Calculated properties

| compound | symmetry | case | theory | remark | result | measured |
|---|---|---|---|---|---|---|
| chalcopyrite AIS | #122 | Zr substitutional on Ag, 1 in 10 | HLE16 | doubtful: the moment doesn't fit the electron count, so bands are partly filled on this k-mesh | calculated largest energy gap near the Fermi level 1.545 eV; calculated E_LUMO − E_HOMO 0.000 eV | undoped AgInS2 (tetragonal chalcopyrite, I-42d): band gap = 1.87 eV |
| SnSi7C8 | C2 | - | M06-HF | - | calculated largest energy gap near the Fermi level 7.130 eV; calculated E_LUMO − E_HOMO 7.130 eV | - |
| Ni2Sc2O7 | #227 | Co substitutional on Ni, 1 in 8 | HSE06 | - | calculated largest energy gap near the Fermi level 2.060 eV; calculated E_LUMO − E_HOMO 2.060 eV; total magnetic moment per cell 1 Bohr magnetons; highest spin moment of any atom 1.017 Bohr magnetons | - |
| Sr3GeO5 | #140 | - | BLYP | - | calculated largest energy gap near the Fermi level 2.911 eV; calculated E_LUMO − E_HOMO 2.911 eV | - |
| Tl3CO3F | #176 | In substitutional on Tl, 1 in 12 | DD-r2SCANH | - | calculated largest energy gap near the Fermi level 3.479 eV; calculated E_LUMO − E_HOMO 3.479 eV | - |
| Sb2AsS2 | #12 | Rh substitutional on Sb (3-fold site), 1 in 12 | r2SCANh | - | calculated largest energy gap near the Fermi level 0.939 eV; calculated E_LUMO − E_HOMO 0.939 eV | - |
| GaBa2LiS4 | #11 | Br substitutional on S (site 1 of 3), 1 in 16 | HSE06 | - | calculated largest energy gap near the Fermi level 1.555 eV; calculated E_LUMO − E_HOMO 1.135 eV; total magnetic moment per cell 1 Bohr magnetons; highest spin moment of any atom 0.226 Bohr magnetons | undoped GaBa2LiS4 (P21/m): band gap = 3.54 eV (diffuse reflectance) |
| YSeF | Pnma | neutral Y vacancy, 24-atom cell | r2SCAN | doubtful: the cell, or its vacuum, may be too small for this result | calculated largest energy gap near the Fermi level 1.186 eV; calculated E_LUMO − E_HOMO 0.000 eV | - |
| Ca6Ge2O | P21/c | - | LDA | - | calculated largest energy gap near the Fermi level 0.284 eV; calculated E_LUMO − E_HOMO 0.284 eV | - |
| Mo2W3S10 | - | nanosheet | r2SCAN+rVV10 | - | calculated largest energy gap near the Fermi level 1.864 eV; calculated E_LUMO − E_HOMO 1.864 eV | - |
| Ba2In2O5 | Pmm2 | - | HSE06 | - | calculated largest energy gap near the Fermi level 1.778 eV; calculated E_LUMO − E_HOMO 1.778 eV | Ba2In2O5 (Ima2): optical gap = 2.94 eV (at an unstated temperature, by diffuse reflectance spectroscopy, on a polycrystal) |
| BaBiBO4 | C2/m | neutral Bi vacancy, 42-atom cell | DSH | doubtful | calculated largest energy gap near the Fermi level 3.263 eV | - |
| Zn3MgS4 | #25 | In substitutional on Mg, 1 in 4 | OFR2 | - | calculated largest energy gap near the Fermi level 1.817 eV; calculated E_LUMO − E_HOMO 0.000 eV | Zn0.75Mg0.25S (alloy, P63mc): band gap = 3.95 eV (film, 300 K, optical transmission) |
| Sc2Y2La2O9 | #8 | neutral O vacancy (site 6 of 9), 30-atom cell | HSE06 | - | calculated largest energy gap near the Fermi level 3.230 eV; calculated E_LUMO − E_HOMO 1.837 eV | - |
| HgZn3Se2Te2 | R3m | - | HSE03 | - | calculated largest energy gap near the Fermi level 0.305 eV; calculated E_LUMO − E_HOMO 0.305 eV | - |
| Bi2Si3O8Br | #1 | far pair | HSE06 | - | calculated largest energy gap near the Fermi level 2.604 eV; calculated E_LUMO − E_HOMO 2.604 eV | - |
| BiScSe3 | #160 | Ti substitutional on Sc, 14.3% Ti | vdW-DF2 | - | calculated largest energy gap near the Fermi level 0.862 eV; calculated E_LUMO − E_HOMO 0.000 eV | - |
| LaOH | R-3m | neutral La vacancy, 24-atom cell | HSE06 | - | calculated largest energy gap near the Fermi level 1.201 eV; calculated E_LUMO − E_HOMO 0.000 eV; total magnetic moment per cell 1 Bohr magnetons; highest spin moment of any atom 0.051 Bohr magnetons | - |
| Sn5SrTe6 | #12 | Al substitutional on Sn (site 3 of 3), 1 in 15 | BEEF-vdW | doubtful: the cells may differ in a second way, such as a distortion that only some of them made, so their differences needn't come from the stated change | calculated largest energy gap near the Fermi level 0.241 eV | - |
| Ba2HfTe4 | P21/m | - | r2SCAN+SOC | - | calculated largest energy gap near the Fermi level 1.777 eV; calculated E_LUMO − E_HOMO 1.777 eV | - |
| Mg2Pb2S3Se | Pm | - | PBEsol | - | calculated largest energy gap near the Fermi level 0.667 eV; calculated E_LUMO − E_HOMO 0.667 eV | - |
| InGa4N5 | Cm | - | CAM-B3LYP | - | calculated largest energy gap near the Fermi level 5.203 eV; calculated E_LUMO − E_HOMO 5.203 eV | In0.20Ga0.80N (alloy, P63mc): band gap = 2.4 eV (film, 298 K, n-type, corrected for Fermi energy using interpolated electron mass, resonant Raman scattering) |
| Ni2SeS3 | - | neutral Ni vacancy (next to 6 S) in a sheet, 36-atom cell | HSE06 | - | calculated largest energy gap near the Fermi level 0.775 eV; calculated E_LUMO − E_HOMO 0.775 eV | - |
| CuTa2O6 | Immm | Al substituting for Cu (site 2 of 2), 1 in 4 | HSE06 | doubtful | calculated largest energy gap near the Fermi level 1.022 eV | undoped CuTa2O6 (phase not stated): band gap = 2.4 eV |